Ti2VMoN2 (space group Imm2) by MACE-MPA-0 (machine-learned potential) => volume 11.9 Å³ per atom
AlInGaBSbAs<sub>3</sub> (space group #6) by PET-MAD-S 1.6 (machine-learned potential) => volume 22.9 Å³ per atom
PdAuAgIn (space group #131) by OFR2 => volume 17.0 Å³ per atom
AlVO<sub>4</sub> (space group #216) by hybrid DFT (HSE06) => volume 20.7 Å³ per atom
tetragonal BaTe$_{2}$Y (space group P4/mmm) by MACE-MPA-0 (machine-learned potential) => volume 36.3 Å³ per atom
Cd3Sn2SeTe4 (space group I4mm) by r2SCAN+SOC => volume 28.8 Å³ per atom
SiP (space group R-3m), -2% biaxial strain in the (0001) plane by rev-vdW-DF2 => volume 19.8 Å³ per atom [lab value: unstrained SiP (Cmc21): volume = 20.64 Å³/atom (293 K, diffraction)]
Ca3S2Se (space group P-3m1) by DFT (r2SCAN) => volume 24.2 Å³ per atom
Mg<sub>3</sub>Zr<sub>2</sub>TiN<sub>6</sub> (space group #12) by r2SCAN+SOC => volume 10.9 Å³ per atom
rhombohedral Al1 Bi4 In3 (space group R3m, rhombohedral) by DFT (r2SCAN) => volume 36.9 Å³ per atom
ZnCdS2 (space group I-42d) by DFT-PBEsol => volume 21.8 Å³ per atom
spinel CdIn<sub>2</sub>O<sub>4</sub> by DFT (r2SCAN) => volume 13.9 Å³ per atom [lab value: volume = 13.75 Å³/atom (diffraction)]